Simulation summary

According to rev-vdW-DF2, SnBi4Te7 [#164] has a density of 7.44 g/cm^3 and a decomposition energy ΔEd (compound minus competing phases) of 4 meV atom⁻¹. According to r²SCAN+rVV10, MnBa2S3 [#62] has a total magnetic moment per atom of 0.00 Bohr magnetons per atom. According to PBE, CrB-type NiZr has an enthalpy of formation of -0.48 eV/atom. In experiments on it, the formation enthalpy is -101 kJ/mol (298 K, direct synthesis calorimetry). According to r²SCAN+rVV10, Ag3KS2 [#12] has a density of 5.46 g/cm^3, a decomposition energy ΔEd (compound minus competing phases) of 16 meV atom⁻¹ and an atomization energy per atom of 3.24 eV/atom.